tetragonal gold tungsten selenide (Au2WSe4) in I-42m was studied in HSE06+D3, where its computed VBM–CBM gap equals 0.78 eV.

triclinic Rb3AsTe3 in P-1 was studied in r²SCAN with spin-orbit coupling, where its r2SCAN spin splitting at the valence band maximum equals 0.000 meV, its valence-band-edge Rashba constant calculated with r²SCAN equals 0.00 eV Å, its CB-edge spin splitting Δc from r2SCAN equals 0.000 meV, its r2SCAN Rashba coefficient αR at the CBM equals 0.00 eV Å and its valence-band-edge valley splitting calculated with r²SCAN equals 0.000 meV.

monoclinic Sn5S2I6 in C2/m was studied in HSEsol, where its computed Eg (direct) equals 1.80 eV, its computed energy gap including spin-orbit interaction equals 1.65 eV, its density equals 5.43 g cm⁻³ and its decomposition energy ΔEd (compound minus competing phases) equals 0 meV atom⁻¹.

Within r²SCAN+U, monoclinic lithium nickel ruthenium oxide (Li2Ni3RuO8) in C2/m (remark: the magnetic order is undecided) is found to have a magnetic moment of 0.14 Bohr magnetons per atom.

monoclinic lithium iron oxide (Li2Fe4O7) in P2_1 was studied in HSE06 hybrid DFT, where its maximum local magnetic moment equals 3.72 μB, its magnetic polarization J equals 0.00 T and its energetic preference for ferromagnetism over the lowest-lying alternative ordering equals -285 meV per magnetic atom.

Within r2SCAN meta-GGA, La2OSe2 in P-3m1 is found to have a magnetic moment of 0.00 Bohr magnetons per atom.

Within r²SCAN+U, Pb3Cr2(PO4)4 in P21/c is found to have a ΔHf of -2.34 eV per atom.

cubic francium potassium yttrium chloride (Fr2KYCl6) in Fm-3m was studied in G0W0 from r²SCAN, where its min. Eg^dir (G0W0, r2SCAN start) equals 8.06 eV and its r2SCAN-based G0W0 direct–fundamental gap difference equals 0.00 eV.

Within r2SCAN meta-GGA, Ir3InGaS2 in R-3m is found to have a magnetic moment of 0.00 Bohr magnetons per atom.

As measured, NaZn4Sb3 (P63/mmc) has a volume of 24.94 Å³/atom (295 K, diffraction). Within DFT (PBE), tetragonal sodium zinc antimonide (NaZn4Sb3) in P4/mmm is found to have an average volume per atom of 25.8 Å³/atom.

Within r2SCAN meta-GGA, tetragonal lanthanum platinum arsenide (LaPt2As2) in P4/nmm is found to have a density of 11.38 g cm⁻³, a decomposition energy ΔEd (compound minus competing phases) of 64 meV atom⁻¹, an E_coh per atom of 5.23 eV per atom and an electronic density of states at the Fermi level N(EF) of 0.26 per eV per atom.

Within r2SCAN meta-GGA, orthorhombic lanthanum platinum silicide (LaPt2Si) in Cmcm is found to have a ΔHf of -1.23 eV per atom.

Within r2SCAN meta-GGA, orthorhombic Mn5Co2Ga intermetallic in Pmn2_1 is found to have a maximum local magnetic moment of 3.61 μB, a magnetic polarization J of 0.00 T, an abs(P(EF)) of 0.0 % and an energetic preference for ferromagnetism over the lowest-lying alternative ordering of -71.7 meV per magnetic atom.

Measurements on CsI (Pm-3m) find a formation enthalpy of -342 kJ/mol (298 K). Within DFT (PBE), CsI in P63/mmc (no spin) is found to have a ΔHf of -1.53 eV per atom.

Within r²SCAN+U, SrLaVO4 in C2 is found to have a computed VBM–CBM gap of 1.18 eV.

Within r²SCAN+rVV10, trigonal rubidium lutetium hafnium oxide (RbLuHf2O6) in P-3m1 is found to have a density of 9.02 g cm⁻³, a decomposition energy ΔEd (compound minus competing phases) of 110 meV atom⁻¹ and an E_coh per atom of 7.05 eV per atom.